Simulation summary

HfPbSe3Te in P3m1, #156, +0.8% biaxial strain in the (0001) plane by r²SCAN+rVV10 → density of electronic states g(E) within roughly 0.2 eV on either side of the Fermi level 0.167 states/eV per atom, energy difference ΔE with respect to the unstrained lattice 1.143 meV/atom, mean in-plane normal stress in the tension-positive convention 0.838 GPa
TiCr5 in C2/m, #12, -2.4% biaxial strain in the (010) plane, other dimensions held by HSE06 hybrid DFT → density of electronic states g(E) within roughly 0.2 eV on either side of the Fermi level 0.440 states/eV per atom, energy difference ΔE with respect to the unstrained lattice 23.92 meV/atom, mean in-plane normal stress in the tension-positive convention -14.67 GPa
TaCu2Zn3 in P4/mmm, #123 by MS2 → density of electronic states g(E) within roughly 0.2 eV on either side of the Fermi level 0.370 states/eV per atom
Zr5Mo in C2/m, #12, +2.4% biaxial strain in the (001) plane by HSE06 hybrid DFT → density of electronic states g(E) within roughly 0.2 eV on either side of the Fermi level 0.975 states/eV per atom, energy difference ΔE with respect to the unstrained lattice 13.67 meV/atom, mean in-plane normal stress in the tension-positive convention 4.045 GPa
Fe6AlGe in P4/mmm, #123 by DFT (PBEsol) → density of electronic states g(E) within roughly 0.2 eV on either side of the Fermi level 0.555 states/eV per atom, spin polarization near the Fermi level -54.30 %, G_Hill 79.24 GPa, Hill Young's modulus E_H 210.0 GPa, single-crystal elastic constant C11 245.1 GPa, single-crystal elastic constant C12 179.9 GPa
InAg6Al in P-6m2 by MS0 → density of electronic states g(E) within roughly 0.2 eV on either side of the Fermi level 0.292 states/eV per atom
Ag2CuAl in Imm2, #44 by HSE06 hybrid DFT → density of electronic states g(E) within roughly 0.2 eV on either side of the Fermi level 0.223 states/eV per atom, Fermi velocity averaged over the Fermi surface 12.67 10⁵ m/s
NbZr2TiN4 in Pmm2, #25 by DFT (PBEsol) → density of electronic states g(E) within roughly 0.2 eV on either side of the Fermi level 0.399 states/eV per atom, G_Hill 149.9 GPa, Hill Young's modulus E_H 382.8 GPa, VRH Poisson's ratio 0.277, polycrystalline P-wave velocity 8.165 km/s, transverse elastic wave velocity in the polycrystal 4.537 km/s
Hf2ZrN in Cmmm, -1.2% uniaxial strain along [010] by r²SCAN+rVV10 → density of electronic states g(E) within roughly 0.2 eV on either side of the Fermi level 0.409 states/eV per atom, Fermi velocity averaged over the Fermi surface 4.380 10⁵ m/s, energy difference ΔE with respect to the unstrained lattice 1.834 meV/atom, applied uniaxial stress (σ > 0 for tension) -2.849 GPa
W in Cccm by r²SCAN+SOC → density of electronic states g(E) within roughly 0.2 eV on either side of the Fermi level 0.804 states/eV per atom
Ir2PdGa in P4/mmm, #123 by OFR2 → density of electronic states g(E) within roughly 0.2 eV on either side of the Fermi level 0.754 states/eV per atom, Fermi velocity averaged over the Fermi surface 3.621 10⁵ m/s
ordered PbGe0.25Sn0.75 in Cmm2, #35, +2.4% uniaxial strain along [001] by DFT (PBEsol) → density of electronic states g(E) within roughly 0.2 eV on either side of the Fermi level 0.209 states/eV per atom, energy difference ΔE with respect to the unstrained lattice 1.917 meV/atom, applied uniaxial stress (σ > 0 for tension) 0.629 GPa
Zr3Si in I4/mmm, #139 by N12 → density of electronic states g(E) within roughly 0.2 eV on either side of the Fermi level 0.967 states/eV per atom, Fermi velocity averaged over the Fermi surface 3.129 10⁵ m/s
Ge2SiC in P-4m2, #115, at 3 GPa by r2SCAN meta-GGA → density of electronic states g(E) within roughly 0.2 eV on either side of the Fermi level 0.040 states/eV per atom
LaYPt2 in Amm2, #38 by GAM → density of electronic states g(E) within roughly 0.2 eV on either side of the Fermi level 0.723 states/eV per atom, Fermi velocity averaged over the Fermi surface 4.278 10⁵ m/s
AgTlSe2 in R-3m, #166, +1.2% biaxial strain in the (11-20) plane by r2SCAN meta-GGA → density of electronic states g(E) within roughly 0.2 eV on either side of the Fermi level 0.608 states/eV per atom, Fermi velocity averaged over the Fermi surface 4.782 10⁵ m/s, energy difference ΔE with respect to the unstrained lattice 1.744 meV/atom, mean in-plane normal stress in the tension-positive convention 0.962 GPa
YCo4Ga in F-43m, #216, -3% uniaxial strain along [001] by DFT (PBEsol) → density of electronic states g(E) within roughly 0.2 eV on either side of the Fermi level 1.338 states/eV per atom, spin polarization near the Fermi level -57.53 %, largest local spin magnetic moment μ_spin 1.117 Bohr magnetons, energy difference ΔE with respect to the unstrained lattice 2.431 meV/atom, applied uniaxial stress (σ > 0 for tension) -2.053 GPa [experiment: unstrained YCo4Ga (alloy, P6/mmm): ordered moment = 1 μB (for Co, 293 K, neutron powder diffraction)]
Mg2PtAg in Cmmm, #65 by WC (remark: doubtful) → density of electronic states g(E) within roughly 0.2 eV on either side of the Fermi level 0.311 states/eV per atom, Fermi velocity averaged over the Fermi surface 9.037 10⁵ m/s
Sr2AuAl7 in P-4m2, #115 by SCAN → density of electronic states g(E) within roughly 0.2 eV on either side of the Fermi level 0.228 states/eV per atom
ε-Au3In, -2% uniaxial strain along [001] by r2SCAN meta-GGA → density of electronic states g(E) within roughly 0.2 eV on either side of the Fermi level 0.306 states/eV per atom
NbRh5 in Cmmm, -2.4% biaxial strain in the (001) plane by HSE06 hybrid DFT → density of electronic states g(E) within roughly 0.2 eV on either side of the Fermi level 0.480 states/eV per atom, energy difference ΔE with respect to the unstrained lattice 25.79 meV/atom, mean in-plane normal stress in the tension-positive convention -12.79 GPa
Cu3Au-type Ni3In, +2.4% uniaxial strain along [001], other dimensions held by HSE06 hybrid DFT → density of electronic states g(E) within roughly 0.2 eV on either side of the Fermi level 0.337 states/eV per atom, spin polarization near the Fermi level -8.77 %, largest local spin magnetic moment μ_spin 0.600 Bohr magnetons, energy difference ΔE with respect to the unstrained lattice 4.446 meV/atom, applied uniaxial stress (σ > 0 for tension) 4.279 GPa
Sr2PtAu3 in R-3m, #166 by BLYP → density of electronic states g(E) within roughly 0.2 eV on either side of the Fermi level 0.510 states/eV per atom
Ta2RuAl3 in R-3m, on the lattice of Hf2RuAl3 by N12 → density of electronic states g(E) within roughly 0.2 eV on either side of the Fermi level 0.802 states/eV per atom
D022 VPt3 in I4/mmm, #139, +0.75% uniaxial strain along [110] by r²SCAN+D3(BJ) → density of electronic states g(E) within roughly 0.2 eV on either side of the Fermi level 0.757 states/eV per atom, Fermi velocity averaged over the Fermi surface 3.968 10⁵ m/s, spin polarization near the Fermi level 42.56 %, largest local spin magnetic moment μ_spin 1.291 Bohr magnetons, energy difference ΔE with respect to the unstrained lattice 1.008 meV/atom, applied uniaxial stress (σ > 0 for tension) 2.756 GPa [experiment: unstrained VPt3 (phase not stated): ordered moment = 1 μB (for V, 1.7 K, atomically ordered)]
ZrGa2Al3 in P-4m2, #115 by r²SCAN+SOC → density of electronic states g(E) within roughly 0.2 eV on either side of the Fermi level 0.354 states/eV per atom
A15 Mo3Sn in Pm-3n, #223, +1.6% biaxial strain in the (110) plane by vdW-DF-cx → density of electronic states g(E) within roughly 0.2 eV on either side of the Fermi level 0.615 states/eV per atom, energy difference ΔE with respect to the unstrained lattice 9.599 meV/atom, mean in-plane normal stress in the tension-positive convention 5.990 GPa
MnPt5 in Cmmm by DFT-LDA → density of electronic states g(E) within roughly 0.2 eV on either side of the Fermi level 1.146 states/eV per atom, spin polarization near the Fermi level 23.71 %, largest local spin magnetic moment μ_spin 3.632 Bohr magnetons
PtPd5 in Cmmm by AM05 → density of electronic states g(E) within roughly 0.2 eV on either side of the Fermi level 2.023 states/eV per atom
TiNiSi2 in P4/nmm, #129 by DFT (PBEsol) → density of electronic states g(E) within roughly 0.2 eV on either side of the Fermi level 0.699 states/eV per atom, G_Hill 98.39 GPa, Hill Young's modulus E_H 241.6 GPa, single-crystal elastic constant C11 266.2 GPa, single-crystal elastic constant C12 116.1 GPa, single-crystal elastic constant C13 91.44 GPa
Y4ZnGa3 in P4/mmm, #123 by HSE06 hybrid DFT → density of electronic states g(E) within roughly 0.2 eV on either side of the Fermi level 0.369 states/eV per atom
Ba2Zn3Si in P-6m2, #187 by optPBE-vdW → density of electronic states g(E) within roughly 0.2 eV on either side of the Fermi level 0.579 states/eV per atom